Lattice constant a: calculated and measured

1:2 ordered perovskite Ba3MgTa2O9: calculated: PBE0 5.773 Å; SCAN 5.766 Å; LDA 5.695 Å; HSE06 5.773 Å; vdW-DF-cx 5.764 Å; PBEsol 5.751 Å; r²SCANh 5.77 Å; r2SCAN 5.781 Å | expt.: 5.774 Å (perovskite, ceramic); 5.773 Å (hexagonal perovskite, B-site ordered, ceramic, powder XRD); 5.774 Å (1:2 ordered hexagonal perovskite); 5.782 Å (trigonal)
Y2GeI2 (R-3m): calculated: PBE+D3(BJ) 4.187 Å | expt.: 4.213 Å (3-layer polytype)
Co4Ta4Si7 (I4/mmm): calculated: PBE 12.55 Å | expt.: 12.524 Å (Co4Zr4Ge7 type)
RbYTe2 (P63/mmc): calculated: PBEsol 4.438 Å; r2SCAN 4.514 Å | expt.: 4.43 Å
NaZnSb (P4/nmm): calculated: r2SCAN 4.421 Å; PBE 4.463 Å; PBEsol 4.396 Å | expt.: 4.44 Å (diffraction); 4.442 Å; 4.42 Å (tetragonal PbClF (Cu2Sb) type, single crystal, 173 K, single-crystal X-ray diffraction)
GdFe4P12 (Im-3): calculated: PBE+U 7.793 Å | expt.: 7.795 Å (filled skutterudite); 7.796 Å (powder XRD); 7.795 Å (X-ray diffraction)
Cr23C6 (Fm-3m): calculated: AM05 10.42 Å; LAK 11.09 Å; r2SCAN 10.66 Å; LDA 10.35 Å; BEEF-vdW 10.56 Å; vdW-DF-cx 10.45 Å; rev-vdW-DF2 10.49 Å; PBE 10.54 Å | expt.: 10.638 Å (cubic)
Pd2ZrGa (Fm-3m): calculated: LDA 6.315 Å; r2SCAN 6.413 Å; PBEsol 6.369 Å; vdW-DF2 6.642 Å; HSE06 6.409 Å; PBE 6.458 Å; rVV10 6.506 Å; PBE0 6.409 Å | expt.: 6.375 Å (polycrystal, powder XRD)
Nb4Ni2C (Fd-3m): calculated: PBE 11.73 Å | expt.: 11.64 Å (powder); 11.62 Å (eta (filled Ti2Ni type))
NdOBiS2 (P4/nmm): calculated: rev-vdW-DF2 3.979 Å | expt.: 3.996 Å (tetragonal P4/nmm)
AlAsO4 (P3221): calculated: PBE 5.137 Å; PBEsol 5.05 Å | expt.: 5.04 Å (hexagonal); 5.022 Å (173 K, diffraction); 5.06 Å; 5.027 Å (293 K, X-ray diffraction)
YSF (P4/nmm): calculated: HSE06 4.4 Å | expt.: 3.77 Å (α (PbFCl type), X-ray powder diffraction)